DFT results

wurtzite GaN by PW91 -> K_0 186 GPa; vs experiment: bulk modulus 210 GPa (isotropic average of measured elastic constants)
wurtzite LaN in No. 186 by r²SCAN -> K_0 89 GPa; vs experiment: LaN (rocksalt (B1), Fm-3m): bulk modulus 135 GPa (powder, 300 K, high-pressure XRD)
tetragonal Ga7As6Sb in No. 119 by GFN1-xTB (tight binding) -> K_0 56 GPa
monoclinic TiWO4 in No. 7 by SevenNet-l3i5 (machine-learned potential) -> K_0 150 GPa
tetragonal PbGeTi2O6 in No. 123 by MACE-MPA-0 (machine-learned potential) -> K_0 166 GPa
orthorhombic BeCdSeS in No. 25 by SevenNet-l3i5 (machine-learned potential) -> K_0 63 GPa
cubic InP in No. 216 by GGA-PBEsol -> K_0 68 GPa; vs experiment: bulk modulus 72.3 GPa (zincblende, 300 K, derived from measured elastic stiffnesses)
tetragonal ordered Sn0.2Si0.3Ge0.5 in No. 119 by GFN1-xTB (tight binding) -> K_0 71 GPa